Calculated properties

1. CdCsSb (space group No. 129): PET-OMAD-S (machine-learned potential) C44 9.97 GPa, VRH Poisson's ratio 0.237, v_L (polycrystal) 2.404 km/s, shear sound speed (polycrystalline) 1.411 km/s, Debye temperature derived from elastic moduli 142.0 K
2. CrNbC2 (space group P-6m2): MACE-MPA-0 (machine-learned potential) C44 113.1 GPa, VRH Poisson's ratio 0.336, v_L (polycrystal) 8.033 km/s, shear sound speed (polycrystalline) 3.994 km/s, Debye temperature derived from elastic moduli 619.9 K
3. GeS (space group R3m): LDA C44 60.81 GPa, VRH Poisson's ratio 0.208, v_L (polycrystal) 4.983 km/s, shear sound speed (polycrystalline) 3.025 km/s, Debye temperature derived from elastic moduli 373.8 K
4. wurtzite InN (space group No. 186): PBEsol (remark: doubtful) C44 47.02 GPa, VRH Poisson's ratio 0.327, Vickers hardness (empirical model) 7.995 GPa, v_L (polycrystal) 5.464 km/s, shear sound speed (polycrystalline) 2.768 km/s, Debye temperature derived from elastic moduli 370.7 K [lab value: Vickers hardness = 11.2 GPa, Debye temperature = 660 K (wurtzite, calorimetric, calorimetry); InN (P63mc): C44 = 55 GPa (film, grazing-incidence inelastic x-ray scattering)]
5. CoIr2Si6 (space group P-3m1): PET-OMat-S (machine-learned potential) C44 57.97 GPa, VRH Poisson's ratio 0.381, v_L (polycrystal) 5.492 km/s, shear sound speed (polycrystalline) 2.412 km/s, Debye temperature derived from elastic moduli 330.9 K
6. Hf₂PbSrO₆ (space group No. 123): MACE-MPA-0 (machine-learned potential) C44 74.89 GPa, VRH Poisson's ratio 0.272, v_L (polycrystal) 5.760 km/s, shear sound speed (polycrystalline) 3.221 km/s, Debye temperature derived from elastic moduli 440.1 K
7. Na₆SbBi (space group No. 187): PBEsol C44 8.04 GPa
8. ScBiFe2O6 (space group R3): SevenNet-l3i5 (machine-learned potential) C44 57.05 GPa
9. Sn₂Pt (space group No. 225), constrained to the PtGa₂ lattice: PBEsol C44 22.33 GPa, VRH Poisson's ratio 0.458, v_L (polycrystal) 5.294 km/s, shear sound speed (polycrystalline) 1.467 km/s, Debye temperature derived from elastic moduli 192.2 K
10. AlNi₂Ga (space group No. 225): vdW-DF-cx C44 112.7 GPa, VRH Poisson's ratio 0.342
11. Ir₂AgTi (space group No. 123): PET-OMat-S (machine-learned potential) C44 134.4 GPa, VRH Poisson's ratio 0.293, v_L (polycrystal) 4.903 km/s, shear sound speed (polycrystalline) 2.653 km/s, Debye temperature derived from elastic moduli 355.9 K
12. AlB2-type YB₂ (space group No. 191): PET-MAD-S 1.6 (machine-learned potential) C44 124.8 GPa, VRH Poisson's ratio 0.142, v_L (polycrystal) 7.884 km/s, shear sound speed (polycrystalline) 5.093 km/s, Debye temperature derived from elastic moduli 722.0 K
13. cubic PbCsBr₃: PBEsol C44 4.05 GPa, VRH Poisson's ratio 0.321, v_L (polycrystal) 2.631 km/s, shear sound speed (polycrystalline) 1.351 km/s, Debye temperature derived from elastic moduli 131.3 K [lab value: C44 = 2.45 GPa (at 420 K, by inelastic neutron scattering, on a single crystal)]
14. InGa3Sb4 (space group P-4m2): PBEsol C44 32.57 GPa, VRH Poisson's ratio 0.274, Vickers hardness (empirical model) 3.901 GPa, v_L (polycrystal) 3.851 km/s, shear sound speed (polycrystalline) 2.149 km/s, Debye temperature derived from elastic moduli 229.0 K
15. Sc₂YN₃ (space group No. 164): PET-OMat-S (machine-learned potential) C44 131.8 GPa
16. CuAu-ordered Ga₂PAs (space group No. 115): PET-OMAD-S+D3(BJ) (machine-learned potential) C44 52.84 GPa, VRH Poisson's ratio 0.276, Vickers hardness (empirical model) 6.004 GPa, v_L (polycrystal) 5.112 km/s, shear sound speed (polycrystalline) 2.845 km/s, Debye temperature derived from elastic moduli 343.4 K